Computed values

With r2SCAN+U, we obtain for NaCa3FeO5 (C2/m, #12) a mass per unit volume of 3.68 g/cm³ and an energy relative to the most stable decomposition products of 89 meV atom⁻¹. Calculations on CrWCl6 (R3, #146) with r2SCAN+U (remark: the magnetic order is undecided) yield a total magnetic moment per atom of 0.75 Bohr magnetons per atom. Calculations on Cs3V7O16 (P-1) with r2SCAN+U (remark: the magnetic order is undecided) yield a maximum magnetic moment on an individual atom of 0.72 Bohr magnetons and a magnetization of 0.14 T. With r2SCAN+U, we obtain for tetragonal Sr2FeOsO6 a mass per unit volume of 7.05 g/cm³ and an energy relative to the most stable decomposition products of -73 meV atom⁻¹. With r²SCAN, we obtain for Ti2MoB6 (P6/mmm) an average volume per atom of 8.5 Å3/atom. With HSE, we obtain for thorium oxyfluoride (Pnma, #62) a theoretical direct gap Eg^dir of 6.93 eV. Calculations on UNiSb2 (P4/nmm) with r²SCAN yield an average volume per atom of 22.4 Å3/atom. With r2SCAN+rVV10, we obtain for CsMgAs (P63/mmc) an average volume per atom of 34.1 Å3/atom. With r2SCAN+rVV10, we obtain for rock-salt silver iodide an average volume per atom of 27.9 Å3/atom. When AgI (P6mm) is measured, the volume is 34.45 Å³/atom (diffraction). Calculations on Cs2CuAuBr6 (I4/mmm, #139) with r2SCAN+rVV10 yield an average volume per atom of 31.4 Å3/atom. Calculations on HfZrFe4 (F-43m) with r²SCAN yield a total magnetic moment per atom of 1.21 Bohr magnetons per atom. With r²SCAN, we obtain for NbPtIn (Pnma, #62) a total magnetic moment per atom of 0.00 Bohr magnetons per atom. Calculations on Cs4Ag3Au (P4/mmm, #123) with r²SCAN yield a mass per unit volume of 5.16 g/cm³, an energy relative to the most stable decomposition products of 80 meV atom⁻¹, an E_coh of 1.86 eV atom⁻¹ and a DOS at EF of 0.02 per eV per atom. With r2SCAN+rVV10, we obtain for LiAg2SbS3 (Cc, #9) an E_form of -0.48 eV atom⁻¹. Calculations on CsMgP (P4/nmm, #129) with HSE yield a theoretical band-gap energy of 1.97 eV. With r2SCAN+rVV10, we obtain for Li3GaI6 (C2/m, #12) a total magnetic moment per atom of 0.00 Bohr magnetons per atom.